Computed values

Task: estimate the PBEsol result for SiC in P3m1.
Answer: average volume per atom 10.4 Å3/atom
When SiC (R3m) is measured, the volume is 10.33 Å³/atom (diffraction).

Task: estimate the r2SCAN result for NbCoSn in P-62m.
Answer: density of states N(E) averaged over approximately EF ± 0.2 eV 0.749 states/eV per atom

Task: estimate the SCAN+rVV10 result for Ba2NiP2 in I4/mmm.
Answer: spin polarization near the Fermi level -71.22 % and largest single-site spin moment (m_max) 1.033 Bohr magnetons

Q: What does r2SCAN+D3(BJ) give for C4H16Cl6N2Pt in Immm (-1.6% uniaxial strain along [100])?
A: The unit-cell parameter a is 6.842 Å, the unit-cell parameter b is 10.02 Å, the c-axis length is 11.12 Å, the D_calc is 2.179 g/cm³, the average nearest-neighbor distance ⟨dNN⟩ is 1.374 Å and the min. Pt–1NN distance is 2.332 Å.

Q: What does r2SCAN give for Sr2BiPO6 in Cmc21 (on the lattice of Ca2BiPO6)?
A: The computed E_gap is 3.78 eV.

Task: estimate the optB88-vdW result for CaAgSb in Pnma.
Answer: reflectance at 589 nm 49.20 %, real part of the complex refractive index at 589 nm 4.662, imaginary refractive index (589 nm) 2.157, real part of the complex refractive index at 193 nm 1.253 and imaginary refractive index (193 nm) 1.810

Task: estimate the r2SCAN result for Rb2NiF5 in P4/mmm (spins ferromagnetic).
Answer: enthalpy of formation -2.60 eV per atom

Task: estimate the HSE06 result for Pt5PbP in P4/mmm (+2.4% biaxial strain in the (110) plane).
Answer: average volume per atom 16.8 Å3/atom

Task: estimate the vdW-DF2 result for CaPbAg4Ge2S8 in P222 (remark: doubtful: it includes the strain energy of another functional's geometry).
Answer: enthalpy of formation -0.60 eV per atom

Q: What does LDA give for Mg4ZnS5 in R3m (+1.5% uniaxial strain along [11-20], other dimensions held)?
A: The reciprocal of the direction-averaged inverse hole effective mass is 0.653 m₀.

Task: estimate the SevenNet-l3i5 (machine-learned potential) result for ZrTe3Se in Ama2.
Answer: lowest Γ-point phonon frequency excluding acoustic modes (imaginary reported as negative) 44.45 cm⁻¹

Q: What does HSE06 give for Hg3Be2Se4Te in R3m?
A: The computed E_gap is 0.00 eV.

Task: estimate the PET-OMAD-S (machine-learned potential) result for Al8P3Sb5 in P3m1.
Answer: enthalpy of formation -0.22 eV per atom

Q: What does optB86b-vdW give for carbon dioxide in Pbcn (at 2 GPa)?
A: The computed Eg (direct) is 6.687 eV.

Q: What does HSE06+D3 give for C2Cl16Si6 in P-1 (at 1.5 GPa) (remark: doubtful)?
A: The me* is 1.17 m₀.

Q: What does r2SCAN give for CrIr3Ru2 in Amm2 (-0.5% uniaxial strain along [010])?
A: The average volume per atom is 13.5 Å3/atom.

Task: estimate the vdW-DF-C09 result for C4H12AgN2O6 in C2/c.
Answer: average volume per atom 8.1 Å3/atom

Task: estimate the r2SCAN result for MgMoN2 in P63/mmc (+0.5% uniaxial strain along [11-20]).
Answer: reciprocal of the direction-averaged inverse hole effective mass 0.415 m₀, elastic strain energy 0.359 meV per atom and σ_uniaxial (tensile > 0) 2.577 GPa

Task: estimate the HISS result for C14H12F12I2N2 in P-1 (at 2 GPa).
Answer: computed E_gap 5.63 eV

Task: estimate the HSE06 result for ZrWSe4 in P2/m.
Answer: density of states N(E) averaged over approximately EF ± 0.2 eV 0.431 states/eV per atom

Task: estimate the PBEsol result for Ti3VO8 in C222 (-2.25% biaxial strain in the (100) plane).
Answer: total magnetic moment per atom 0.08 μB per atom

Task: estimate the SevenNet-0 (machine-learned potential) result for Y2ScCu9 in R-3m.
Answer: enthalpy of formation -0.19 eV per atom

Q: What does LDA give for potassium cobalt trifluoride in P4/mmm (+0.75% uniaxial strain along [001])?
A: The total magnetic moment per atom is 0.00 μB per atom.

Task: estimate the HISS result for Mn4Pd8MgGaBi2 in C2/m.
Answer: computed E_gap 0.00 eV